Computed values

Within PBEsol, cubic barium zirconate is found to have a bulk modulus of 163 GPa. Within PBEsol, the (001) surface of HfZn2Al (P4/mmm) is found to have a surface energy of 1.86 J/m2. Within Boltzmann equation in PET-MAD, on a structure that the potential relaxed and DFT didn't, Li$_2$BeSiS$_4$ (I$\bar{4}$) (temperature: 300) is found to have a share of the lattice thermal conductivity that is tunnelling between modes at 300 K by the Boltzmann equation in a learned potential of 0.77 %, a share of the heat-carrying phonons' scattering that is by four-phonon collisions at 300 K by the Boltzmann equation in a learned potential of 9.6 %, a free path beyond which half of the heat is carried at 300 K by the Boltzmann equation in a learned potential of 85.7 nm, a lattice thermal conductivity along a at 300 K by the Boltzmann equation in a learned potential of 14.30 W/(m K), a lattice thermal conductivity along b at 300 K by the Boltzmann equation in a learned potential of 14.30 W/(m K) and a lattice thermal conductivity along c at 300 K by the Boltzmann equation in a learned potential of 16.14 W/(m K). Within r2SCAN, the (112) surface plane of Cs$_4$VSe$_4$ (I4$_1$/acd) is found to have an ionization energy of 2.13 eV. Within r2SCAN, Mo$_3$Al$_2$Ge$_4$ (C2) is found to have a net moment of 0.00 μB/atom. Within G₀W₀@r2SCAN, Au$_6$Sn$_5$ (C2/c) (start: r²SCAN) is found to have a lifetime of electrons at 2 eV by G0W0 of 12.9 fs, an inelastic mean free path of electrons at 2 eV by G0W0 of 8.4 nm, a lifetime of holes at 2 eV by G0W0 of 11.4 fs, an inelastic mean free path of holes at 2 eV by G0W0 of 5.9 nm and an inelastic mean free path of electrons at 5 eV by G0W0 of 1.2 nm. Ta$_7$MnFe$_8$Sb$_7$Te (F$\bar{4}$3m) was studied in r2SCAN, where its density equals 11.03 g/cm³, its energy above competing phases equals 86 meV/atom and its cohesive energy equals 4.98 eV/atom. HfGeTe$_4$ (Cmc2$_1$) (temperature: 300) was studied in HSE06+D3, where its lattice thermal conductivity in its best direction at 300 K by the Boltzmann equation in HSE06 equals 6.57 W/(m K), its mean lattice thermal conductivity with one isotope of each element at 300 K by the Boltzmann equation in HSE06 equals 3.85 W/(m K), its share of the heat-carrying phonons' scattering that is by four-phonon collisions at 300 K by the Boltzmann equation in HSE06 equals 3.7 %, its free path beyond which half of the heat is carried at 300 K by the Boltzmann equation in HSE06 equals 47.5 nm, its lattice thermal conductivity along a at 300 K by the Boltzmann equation in HSE06 equals 6.57 W/(m K) and its lattice thermal conductivity along b at 300 K by the Boltzmann equation in HSE06 equals 1.70 W/(m K). Ca$_2$(O$_2$)F$_2$ (P6$_3$/mmc) was studied in r2SCAN+rVV10, where its net moment equals 0.00 μB/atom. Within fully quasi-harmonic phonons in HSE06 (with r2SCAN's k-mesh correction), beta-brass (CuZn) (Pm$\bar{3}$m) is found to have a mean linear thermal expansion at 300 K in the full quasi-harmonic approximation by HSE06 of 24.4 10⁻⁶/K. germanium monosulfide (R$\bar{3}$m) was studied in r2SCAN+rVV10, where its net moment equals 0.00 μB/atom. TmCrS$_3$ (P6$_3$22) was studied in r2SCAN, where its electrons' distance to the next band at their edge equals 0.66 eV, its holes' least distance to the next band, among the states near their edge equals 0.12 eV, its hole mass in the lightest direction equals 1.87 mₑ, its hole mass in the heaviest direction equals 3.92 mₑ, its distance from the holes' edge to the other spin's equals 0.00 eV and its holes' distance to the next band at their edge equals 0.20 eV. MgSnAsP (I212121) was studied in Boltzmann equation in r2SCAN+rVV10, where its share of the lattice thermal conductivity that is tunnelling between modes at 300 K by the Boltzmann equation in r2SCAN equals 0.64 %, its ratio of the best direction's lattice thermal conductivity to the worst's at 300 K by the Boltzmann equation in r2SCAN equals 1.08, its lattice thermal conductivity in its worst direction at 300 K by the Boltzmann equation in r2SCAN equals 12.23 W/(m K), its mean width of the phonons, as a share of their frequency, at 300 K by the Boltzmann equation in r2SCAN equals 0.84 %, its mean lattice thermal conductivity at 300 K by the Boltzmann equation in r2SCAN equals 12.75 W/(m K) and its mean lattice thermal conductivity in r2SCAN with dispersion forces at 300 K in grains of 20 nm equals 2.4 W/(m K). Within r2SCAN+rVV10, RuN$_3$Cl$_2$ (P$\bar{1}$) is found to have a net moment of 0.00 μB/atom. Within r2SCAN+rVV10, CdIn$_3$AsSe$_4$ (C222$_1$) is found to have a lowest optical vibration at Γ of 35 cm⁻¹, a highest vibration at Γ, with the longitudinal shift of 248 cm⁻¹ and a largest principal static permittivity of 11.4. Within HSE06, Ag$_2$BeSiO$_4$ (P1) (temperature: 300) is found to have a lattice thermal conductivity along c at 300 K by the Boltzmann equation in HSE06 of 2.08 W/(m K). Within r2SCAN, BaIr$_2$ (Fd$\bar{3}$m) is found to have an energy of formation of -0.12 eV/atom. rhenium triboride (P$\bar{6}$m2) (gap: HSE06) was studied in r2SCAN, with independent particles, where its thickness for an optical density of 3 at 193 nm equals 62 nm, its film's refractive index n at 193 nm equals 2.26 and its film's extinction coefficient k at 193 nm equals 1.67. Hf$_2$BTe MAX phase was studied in r2SCAN, where its density equals 11.00 g/cm³, its cohesive energy equals 6.16 eV/atom and its states at Fermi level equals 0.473 per eV per atom. Li$_2$Rh$_2$H$_3$ (Cmmm) was studied in r2SCAN, where its energy of formation equals -0.29 eV/atom. RhGe$_2$ (C2/m) was studied in r2SCAN, where its energy of formation equals -0.31 eV/atom. Within r2SCAN, Cs$_5$Ta$_2$Nb$_3$O$_{10}$F$_{10}$ (I4/m) is found to have a bulk modulus of 59 GPa. CsFe$_3$Te$_3$ (P$\bar{3}$) (double counting: fixed, bands: r2scan, kelvin: 600) was studied in r2SCAN+DMFT at 600 K with a fixed double counting, paramagnetic, with an assumed rate for phonons, where its resistivity at 600 K by DMFT equals 641 μΩ cm and its paramagnet's Seebeck coefficient at 600 K by DMFT equals -10 μV/K. Within HSE06, LiTmMgS$_3$ (Imm2) (remark: 4f levels left out) is found to have a calculated band gap of 3.15 eV. Within r2SCAN, GaSnAsO$_6$ (P312) is found to have a net moment of 0.00 μB/atom. CdSn$_4$Te$_5$ (P3m1) (start: r²SCAN) was studied in G₀W₀@r2SCAN, where its least direct gap by G0W0 from r2SCAN equals 0.87 eV and its excess of the least direct gap over the band gap by G0W0 from r2SCAN equals 0.00 eV. Within PBEsol, from the optical spectrum, MgAlTi6N8 (Fm-3m) (wavelength: 633, thickness: 10) is found to have a plasma energy of the free electrons of 5.75 eV. PaGeTe (I4/mmm) was studied in r2SCAN, intrinsic part, bands filled at 300 K (remark: without its moments), where its spin Hall conductivity in r2SCAN with the spin along its own flow equals 169 ħ/e S/cm and its spin Hall conductivity in r2SCAN equals -278 ħ/e S/cm. Within HSE06, Li$_3$LaTi$_2$Nb$_2$O$_{12}$ (Pn$\bar{3}$) is found to have a calculated least direct gap of 3.68 eV, a calculated band gap with spin-orbit coupling of 3.64 eV, a density of 4.91 g/cm³ and an energy above competing phases of 47 meV/atom. layered lithium cobalt oxide (temperature: 300) was studied in r2SCAN+U+rVV10, where its lattice thermal conductivity along c at 300 K by the Boltzmann equation in r2SCAN+U equals 9.83 W/(m K). When it is measured, the thermal conductivity is 4 W/(m K) (polycrystal, 280 K, steady-state). Within G₀W₀@r2SCAN, HfAlB4 (P6/mmm) is found to have a lifetime of electrons at 2 eV by G0W0 of 13.3 fs, an inelastic mean free path of electrons at 2 eV by G0W0 of 9.3 nm, an inelastic mean free path of electrons at 5 eV by G0W0 of 2.9 nm, a lifetime of holes at 2 eV by G0W0 of 13.6 fs and an inelastic mean free path of holes at 2 eV by G0W0 of 8.0 nm. Within r2SCAN, Hf3TiNi2 (Fd-3m) is found to have a shear modulus of 56.8 GPa and a Young's modulus of 150 GPa.